First-principles data

Ba₂CuSe₃ (barium copper selenide) [#62] / r²SCAN (remark: the magnetic order is undecided) / net moment 0.00 μB/atom
Cs₂SrCdI₆ (cesium strontium cadmium iodide) [#14], (011) surface plane / r²SCAN+rVV10 (remark: perhaps lowered by a distortion) / surface energy 0.26 J/m2
V-Ni-Zn-Ga compound V₃Ni₆ZnGa₂ [#164] / r²SCAN (remark: the magnetic order is undecided) / net moment 0.00 μB/atom
Ti4MnGaAl2 [P4/mmm] / r²SCAN / bulk modulus 110 GPa
Mn-Co-Al compound MnCoAl [#99], (001) surface plane / r²SCAN / surface energy 1.68 J/m2
Nb-Mn compound NbMn₂ [#194] / r²SCAN+rVV10 / bulk modulus 116 GPa
CuNi₃O₄ (copper nickel oxide) [#65] / HSE / Young's modulus in HSE06 243 GPa / shear modulus in HSE06 94 GPa / bulk modulus in HSE06 194 GPa / Young's modulus over density 35.7 GPa cm³/g
Fe₇Si (iron silicide) [#200] / r²SCAN / bulk modulus 151 GPa
Ca₂SnS₄ (calcium tin sulfide) [#8] / DD-r²SCANH with spin-orbit coupling / computed band gap 1.93 eV; vs experiment: Ca2SnS4 (orthorhombic): band gap = 2.32 eV
Fe6CSb2 [P-3m1] / r²SCAN / net moment 0.00 μB/atom
KBiSe2 [R-3m] / r²SCAN+rVV10 / volume 30.0 Å³/atom; vs experiment: volume = 30.22 Å³/atom (298 K, diffraction)
K₃Ag₃P₂ (potassium silver phosphide) [#166], (0001) surface plane / r²SCAN+rVV10 (remark: may be polar) / surface energy 0.56 J/m2
Be₃Al₂C₃ (beryllium aluminum carbide) [#160] / HSE / computed band gap 2.18 eV
Ti-Au compound TiAu₂ [#139] / r²SCAN / volume 16.9 Å³/atom; vs experiment: volume = 16.74 Å³/atom (diffraction)
CuHfF₂ (copper hafnium fluoride) [#13] / r²SCAN / energy of formation -2.49 eV/atom
PtInS₄ (platinum indium sulfide) [#2] / r²SCAN+rVV10 / computed least direct gap 0.92 eV